VTaGe4 (C2/m), at 10 GPa by LDA => cell volume per atom 14.2 Å^3/atom
CrMgBa<sub>2</sub>O<sub>6</sub> (No. 225) by PBEsol => cell volume per atom 12.2 Å^3/atom
Pb<sub>3</sub>Mg<sub>2</sub>S<sub>4</sub>Se (No. 160) by PBEsol => cell volume per atom 29.3 Å^3/atom
AgPS<sub>3</sub> (No. 71) by vdW-DF3-opt2 => cell volume per atom 22.9 Å^3/atom; vs measured: AgPS3 (C2/m): volume = 21.13 Å³/atom (diffraction)
La<sub>2</sub>MgSiO<sub>6</sub> (No. 87), biaxially strained by +2.4% in the (001) plane by r2SCAN => cell volume per atom 11.4 Å^3/atom
InGa5As6 (P3m1) by HSE06 => cell volume per atom 23.8 Å^3/atom
ZrFe4Au (F-43m), -0.5% biaxial strain in the (001) plane by r2SCAN => cell volume per atom 14.1 Å^3/atom
AuMnHf<sub>2</sub> (No. 123) by r2SCAN => cell volume per atom 17.5 Å^3/atom